DFT results

When Cu3CSe in Pmmm is calculated with GGA-PBE, the volume per atom is 14.0 Å³ per atom.

We ran PET-OMat-S (machine-learned potential) on Mo in Im-3m and found that its bulk modulus K is 246 GPa. When Mo (Im-3m) is measured, the bulk modulus is 273 GPa (bcc, powder, 300 K, synchrotron XRD in diamond anvil cell).

When a sheet of CdTeMoO6 (-1.5% in-plane uniaxial strain perpendicular to the shortest lattice vector) is calculated with PBE0@PBE, the electron affinity χ is 3.92 eV.

When Ti3Co3GeSi2 in P-62m ((0001)-plane biaxial strain: +1.6%) is calculated with MACE-MPA-0 (machine-learned potential), the volume per atom is 13.4 Å³ per atom.

We ran GGA-PBE on CsRbZrCl6 in F-43m (-1.6% uniaxial strain along [110]) (remark: doubtful) and found that its CBM effective mass is 2.40 m_0.

When AlOCl in Pmmn is calculated with rev-vdW-DF2, the CBM effective mass is 0.39 m_0.

We ran HSE on SnSi3Ge4 in Amm2 ([010] axis strained uniaxially by -1.2%) and found that its calculated E_gap is 0.68 eV.

When KEuPd5Zn5 in Cmm2 is calculated with revPBE+U, the volume per atom is 19.4 Å³ per atom.

We ran GGA-PBE on SiCO4 in C222_1 (under 10 GPa) and found that its directional harmonic mean hole mass ⟨1/mh*⟩⁻¹ is 1.791 m_0.

When W2Mo2S3Se5 in P3m1 (-2% biaxial strain in the (0001) plane) is calculated with PBE+D3(BJ), the lattice strain Δd/d0 of the (0001) planes is 0.752 %.

When Si6Ge5Sn in P3m1 is calculated with MS2 (remark: doubtful: it includes the strain energy of another functional's geometry), the formation energy is 0.07 eV/atom.

When Sc3Al in P6_3/mmc is calculated with r²SCAN, the density of electronic states g(E) within roughly 0.2 eV on either side of the Fermi level is 1.453 states/eV per atom.